DFT results

Zr3Si3N8 [Imm2]
functional: DFT-PBE
E_form: -0.96 eV per atom

Fe3Se4 [C2/m], collinear AFM, moments changing sign from one (010) plane to the next
functional: DFT-PBEsol
remark: doubtful
magnetic moment: 0.00 μ_B/atom
experiment: Fe3Se4 (C2/m): saturation moment per atom 0.1286 μB (powder, experimental value quoted from Lambert-Andron 1969)

ZnGeN2 [R3m], 12 GPa
functional: PW91
volume: 11.3 Å3/atom
experiment: ZnGeN2 (Pna21) at ambient pressure: volume 11.40 Å³/atom (diffraction)

MoSi2-type AlAu2
functional: DFT-r2SCAN
remark: without LO-TO splitting
highest-frequency Γ mode without LO–TO splitting: 194 cm⁻¹

ScGa2AlN4 [Cmmm], on the lattice of ScIn2AlN4
functional: DFT-PBEsol
lowest zone-center optical phonon frequency (negative if imaginary): -211.4 cm⁻¹

Al4TeSeS2 [P3m1], biaxially strained by +1.5% in the (0001) plane, cell otherwise fixed
functional: SevenNet-l3i5+D3(BJ) (machine-learned potential)
ΔE vs. the undeformed cell: 3.587 meV/atom
average in-plane stress (σxx + σyy)/2 (tensile > 0): 1.511 GPa

CoO2, 2D form, uniaxially strained in-plane by +3.2%, normal to a shortest lattice vector, remaining dimensions unchanged
functional: DFT (LDA)
WF: 7.92 eV

h-BN [P6_3/mmc], -2.25% (0001) biaxial strain
functional: DFT (LDA)
theoretical band gap Eg: 3.58 eV
experiment: unstrained BN (hexagonal, P63/mmc): band gap 6.4 eV (approximate)